{"compound": "demicheleite-(Cl) (bismuth thiochloride)", "space_group": "Pnma", "system": "uniaxially strained by -4.5% along [010], zero transverse strain", "method": "PBE+D3(BJ)", "hole mass (harmonic mean over directions) [m_e]": 0.613, "energy relative to the unstrained cell [meV/atom]": 12.85, "uniaxial stress, positive in tension [GPa]": -3.437}
{"compound": "2H-gallium monophosphide", "system": "-1.6% uniaxial strain parallel to [0001]", "method": "HSE06@PBE", "computed band gap [eV]": 2.00, "lab value": "GaP (P63mc): band gap 2.19 eV (nanostructure, film, 10 K, photoluminescence excitation)"}
{"compound": "Mo2MnFe", "space_group": "P4/mmm", "method": "MACE-MPA-0 (machine-learned potential)", "elastic constant C44 [GPa]": 88.47, "Poisson's ratio (Hill average)": 0.369}
{"compound": "Co2NiPd", "space_group": "Pmm2", "method": "PET-OMat-S (machine-learned potential)", "remark": "without LO-TO splitting", "top optical phonon [cm⁻¹]": 273}
{"compound": "CuInO", "space_group": "Aem2", "method": "DFT (LDA)", "density of states within about 0.4 eV of the Fermi level [states/eV per atom]": 0.190}
{"compound": "stannic sulfide (SnS2)", "space_group": "P42/mnm", "method": "MACE-MPA-0 (machine-learned potential)", "remark": "without LO-TO splitting", "top optical phonon [cm⁻¹]": 324, "lab value": "SnS2 (P-3m1): highest zone-centre phonon 339 cm⁻¹ (single crystal, room-temperature far-infrared reflectivity)"}
{"compound": "W3MoTe8", "space_group": "P-6m2", "system": "-1.5% biaxial strain in the (0001) plane", "method": "DFT (LDA)", "mean electron mass [electron masses]": 0.42}
{"compound": "hexagonal GST-124", "space_group": "R-3m", "method": "rVV10", "energy of formation [eV per atom]": 0.00, "lab value": "formation enthalpy -79.14 kJ/mol (layered tetradymite-like, 298 K, silver-saturated, extrapolated from 455-505 K, EMF of galvanic cells)"}
{"compound": "ordered Sc0.75Al0.25N", "space_group": "C2/m", "method": "revTPSS", "volume [Å³ per atom]": 10.8}
{"compound": "Al2NiRu", "space_group": "P4mm", "system": "+1.5% uniaxial strain parallel to [001]", "method": "DFT-PBE", "volume [Å³ per atom]": 13.0}
{"compound": "La2RuAlO6", "space_group": "I4/m", "system": "+1% biaxial strain in the (001) plane", "method": "DFT (LDA)", "density of states within about 0.2 eV of the Fermi level [states/eV per atom]": 0.463, "spin polarisation near the Fermi level [%]": -66.80, "largest spin moment on one atom [μB]": 0.677}
{"compound": "InS", "space_group": "P63/mmc", "method": "PET-OMat-S (machine-learned potential)", "energy of formation [eV per atom]": -0.35, "lab value": "InS (Pnnm): formation enthalpy -33 kcal/mol (298 K)"}
{"compound": "ordered BiSbSe1.5Te1.5", "space_group": "R3m", "system": "-3% isotropic strain within the (0001) plane", "method": "PBE+D4", "remark": "doubtful: the gap is so narrow that the bands may be inverted", "hole mass (harmonic mean over directions) [m_e]": 0.130}
{"compound": "bismuth(III) iodide (BiI3)", "space_group": "P-3", "system": "+3.6% biaxial strain parallel to (0001), zero out-of-plane strain", "method": "PBE+D3(BJ)", "remark": "doubtful", "hole mass (harmonic mean over directions) [m_e]": 4.342}
{"compound": "Sb2SeTe2", "system": "two-dimensional crystal, biaxially strained in plane by +0.8%", "method": "HSE06@PBE", "computed smallest direct gap [eV]": 1.176}
{"compound": "CN2Ti3", "space_group": "C2/m", "method": "LDA (VWN)", "computed band gap [eV]": 0.00}